[CHGNet 0.3.0 (machine-learned potential)] geikielite (MgTiO3) (R-3), -3.6% uniaxial strain along [1-100]: cell volume per atom = 10 Å3/atom [measured: unstrained MgTiO3 (R-3): volume 10.25 Å³/atom (diffraction)]
[OFR2] rock-salt CaTe (Fm-3m), +3% biaxial strain in the (110) plane: cell volume per atom = 33 Å3/atom [measured: unstrained CaTe (Fm-3m): volume 31.93 Å³/atom (diffraction)]
[r²SCAN] Eu2O2Se (P-3m1), -1% uniaxial strain along [11-20]: calculated band-gap energy = 0.0 eV
[r²SCAN] In4N3As (Pm): frequency of the lowest Γ-point optical mode (negative values denote imaginary frequencies) = 50.33 cm-1
[GGA-PBEsol] AlCdIrTi (No. 216) (remark: without LO-TO splitting): maximum zone-center phonon frequency (no LO-TO splitting) = 271 cm-1
[LDA] HfRu2Sb2 (No. 139): cell volume per atom = 19 Å3/atom
[r²SCAN] BaF6Si (No. 166): cell volume per atom = 13 Å3/atom [measured: volume 13.08 Å³/atom (diffraction)]
[vdW-DF-cx] CaMg3O4 (No. 65): calculated E_g (direct) = 3.992 eV
[MACE-MPA-0 (machine-learned potential)] Pb3Hf2SnO9 (P3m1): C44 = 54.22 GPa, ν (Hill average) = 0.287, longitudinal sound speed in the polycrystalline material = 4.789 km s⁻¹, S-wave velocity of the polycrystalline material = 2.618 km s⁻¹, θ_D from elastic constants = 356.0 K
[r²SCAN] B2CaGa2O7 (No. 155): CBM effective mass = 0.56 mₑ
[PET-OMat-S (machine-learned potential)] CoCuInNi (No. 47): cell volume per atom = 13 Å3/atom
[PET-OMat-S (machine-learned potential)] CaMg6Sb6Sr2 (No. 162): compression modulus = 37 GPa
[r²SCAN] GePt (No. 129): bulk resistivity at room temperature = 12 uOhm cm
[r2SCAN+rVV10+SOC] ZrCu2Ga (Fm-3m), -0.75% uniaxial strain along [111]: density of states within about 0.2 eV of the Fermi energy = 0.276 states/eV per atom, mean Fermi velocity ⟨v_F⟩ = 7.980 10⁵ m/s, ΔE vs. the undeformed cell = 0.433 meV per atom, uniaxial stress (tension positive) = -1.330 GPa
[MACE-MPA-0 (machine-learned potential)] La3RuZn2 (No. 123), (001)-plane biaxial strain: -2.4%, cell clamped out of plane (remark: without LO-TO splitting): maximum zone-center phonon frequency (no LO-TO splitting) = 121 cm-1
[r²SCAN] HfTaNi4Si4 (Cmmm), at 20 GPa: a = 4.989 Å, unit-cell edge length b = 9.606 Å, cell length c = 4.985 Å, volumetric mass density = 9.823 g/cc, average nearest-neighbor distance ⟨d_NN⟩ = 2.293 Å, smallest first-neighbour distance of tantalum = 2.730 Å
[MACE-MPA-0 (machine-learned potential)] CsCuK4O2S (No. 123): G_H = 7.29 GPa, isotropic Young's modulus in the Voigt–Reuss–Hill (VRH) scheme = 19.58 GPa, C11 = 37.78 GPa, C12 = 7.93 GPa, C13 = 10.39 GPa, C33 = 58.78 GPa
[vdW-DF-cx] Ge2Sn (No. 129), keeping the Ni2Sn lattice: density of states within about 0.2 eV of the Fermi energy = 0.377 states/eV per atom
[GGA-PBEsol] KNbO4Rb2 (No. 121): θ_D from elastic constants = 195.8 K
[PBEsol+D3] Ca2Au2AsBi (P3m1): E_form = -0.8 eV atom⁻¹
[HSE] BaFeO3 (Pm-3m), -1.5% biaxial strain in the (001) plane (remark: without LO-TO splitting): maximum zone-center phonon frequency (no LO-TO splitting) = 470 cm-1
[HSEsol] Nb4N5 (I4/m), +1.5% uniaxial strain along [100]: density of states within about 0.2 eV of the Fermi energy = 0.156 states/eV per atom, ΔE vs. the undeformed cell = 4.027 meV per atom, uniaxial stress (tension positive) = 7.766 GPa
[GGA-PBEsol] MoSnW (No. 139), under biaxial strain of -0.5% in the (001) plane: calculated band-gap energy = 0.0 eV
[PET-OMAD-S (machine-learned potential)] ordered In0.75Al0.25As (No. 156), under biaxial strain of -0.75% in the (0001) plane (remark: without LO-TO splitting): maximum zone-center phonon frequency (no LO-TO splitting) = 342 cm-1
[r²SCAN] Al3Fe4Si (No. 123) (remark: doubtful: it relaxed to a cell whose proportions differ from the given one's by over 8%): net spin moment = 0.6 μB/atom
[r2SCAN+rVV10] AlCuNi2 (No. 119): density of states within about 0.2 eV of the Fermi energy = 0.489 states/eV per atom, mean Fermi velocity ⟨v_F⟩ = 4.953 10⁵ m/s, unscreened plasma energy averaged over polarisation directions = 5.588 eV, ab-plane unscreened plasma frequency = 4.828 eV, intraband plasma frequency ω_p (E ∥ c) = 6.859 eV, direction-averaged ρλ = 8.795 10⁻¹⁶ Ω m²
[rVV10] As2CuSn (No. 122): calculated band-gap energy = 0.0 eV
[GGA-PBEsol] ordered Ga0.25Al0.25In0.5As (No. 10) (remark: doubtful: the cell and its end members may not have kept one structure): GaAl3As4–GaIn3As4 mixing energy (P2/m endmembers as reference) = 27.13 meV per atom
[GGA-PBEsol] AgBaLaO4 (No. 107): density of states within about 0.2 eV of the Fermi energy = 0.242 states/eV per atom
[r²SCAN] LaY2Cu (P4mm): calculated band-gap energy = 0.0 eV
[r²SCAN] B2Cr (No. 194): cell volume per atom = 8 Å3/atom [measured: B2Cr (P6/mmm): volume 7.82 Å³/atom (diffraction)]
[MACE-MPA-0 (machine-learned potential)] C54 Al2Ru, +0.75% strain applied along the [010] axis (remark: without LO-TO splitting): maximum zone-center phonon frequency (no LO-TO splitting) = 376 cm-1